[DFT-PBEsol] La₆LiSb (Fm-3m): atomic volume = 30.3 Å³/atom
[vdW-DF-cx] MoRuGe (F-43m): atomic volume = 16.5 Å³/atom
[HSE06+D3] CClYZn (P-3m1): atomic volume = 16.9 Å³/atom
[DFT (r2SCAN)] Re2N (P63/mmc): atomic volume = 11.4 Å³/atom
[DFT-PBE] cubic perovskite O₃SrTa: atomic volume = 13.4 Å³/atom
[r2SCAN+rVV10] AlBrLa (P-3m1): atomic volume = 30.3 Å³/atom
[DFT (r2SCAN)] Si₂V (Fddd): atomic volume = 12.5 Å³/atom [experimental value: Si2V (P6422): volume 12.82 Å³/atom (diffraction)]
[DFT (r2SCAN)] Mg2RhIn2 (I4/mmm): atomic volume = 20.2 Å³/atom
[DFT (r2SCAN)] YCoAl2 (Cmcm): atomic volume = 17.6 Å³/atom
[r2SCAN+rVV10] C₂O₂Tl (C2/m): atomic volume = 15.2 Å³/atom
[r2SCAN+rVV10] Cl₅KPb₂ (P2₁/c): atomic volume = 26.9 Å³/atom [experimental value: volume 27.44 Å³/atom (diffraction)]
[DFT (r2SCAN)] IrRe₃Si₄ (R3): atomic volume = 13.6 Å³/atom
[r2SCAN+rVV10] CaLiN₂Sc (P3m1): atomic volume = 12.8 Å³/atom
[DFT (r2SCAN)] Mg2WMo2O8 (Cmc21): atomic volume = 11.0 Å³/atom
[DFT-PBEsol] ZrPtP (P63/mmc): atomic volume = 16.7 Å³/atom
[r2SCAN+rVV10] Ca2ZnGa2 (Cmcm): atomic volume = 22.6 Å³/atom